At the DFT (LDA) level, a (100)-oriented surface of Cs2MgCl4 (cesium magnesium chloride) [I4/mmm] (thickness t = 12.6 Å) shows a calculated energy gap of 3.8 eV. According to r2SCAN+rVV10, AgYOSe(11-20) [R-3m] (thickness t = 9.9 Å) has a γ_surf of 0.8 J m-2. At the HSE06+D3(BJ) level, a 2D sheet of VSnPtS6 (vanadium tin platinum sulfide) [Cm] (N = 2 layers) (remark: doubtful) shows a calculated energy gap of 0.2 eV. According to HISS, Sr3Ni4Cu4 intermetallic [I-42m] has a D(E) averaged from about 0.4 eV below to about 0.4 eV above EF of 0.194 states/eV per atom. According to rVV10, a 2D sheet of TiZrTaSe6 (titanium zirconium tantalum selenide) [R3] (N = 2 layers) has a D(E) averaged from about 0.2 eV below to about 0.2 eV above EF of 0.478 states/eV per atom. At the hybrid DFT (HSE06) level, AlNbCN [P3m1] shows a D(E) averaged from about 0.4 eV below to about 0.4 eV above EF of 0.387 states/eV per atom. According to TM, a (100)-oriented surface of Hf2RuSi2 (hafnium ruthenium silicide) [P4/mbm] (thickness t = 9.4 Å) has a D(E) averaged from about 0.2 eV below to about 0.2 eV above EF of 0.614 states/eV per atom. At the hybrid DFT (HSE06) level, neutral antisite scandium on the indium sublattice (ScIn) in Sc4InN3 (scandium indium nitride) [P6_3/mmc] (48-atom supercell, elemental reference states) (remark: doubtful: it includes the strain energy of another functional's geometry) shows an E_form of 1.6 eV. According to DFT (LDA), a neutral vacancy on the indium sublattice (VIn) (site 1 of 2) in In2GaAl3N6 (indium gallium aluminum nitride) [R3] (48-atom supercell, elemental reference states) (remark: doubtful: it includes the strain energy of another functional's geometry) has an E_form of 6.6 eV. At the hybrid DFT (HSE06) level, neutral antisite bismuth on the tungsten sublattice (BiW) in BWO (Bi2WO6) [P4_2/mnm] (36-atom simulation cell) shows a calculated maximum gap around the Fermi energy of 1.284 eV and a calculated E_gap (HOMO-LUMO) of 0.000 eV. At the hybrid DFT (HSE06) level, B4NP2As(010) [Cm] (thickness t = 7.6 Å) shows an ionization potential (IP) of 6.0 eV. According to rev-vdW-DF2, Zn2PN3 [Cmc2_1] has a calculated energy gap of 2.7 eV. As measured, it has a band gap of 3.7 eV (powder, diffuse reflectance). According to DSH, a niobium-on-titanium substitution (NbTi) in TiHf2SiC4 [P3m1] (sublattice concentration 1/4) (remark: doubtful) has a total spin magnetic moment of the cell of 1 Bohr magnetons. At the HISS level, the (11-20) surface of Ga5PAs3Sb [R3m] (4.0 Å film) shows a calculated min. direct gap of 2.618 eV. According to DFT (PBEsol), a copper-on-silver substitution (CuAg) in MgAgSn intermetallic [I4/mmm] (sublattice concentration 1/10) has a D(E) averaged from about 0.4 eV below to about 0.4 eV above EF of 0.372 states/eV per atom. At the vdW-DF-cx level, a (110)-oriented surface of Au3Cu intermetallic [Pmmm] (thickness t = 8.1 Å) (remark: doubtful: it includes the strain energy of another functional's geometry) shows a γ_surf of 1.6 J m-2.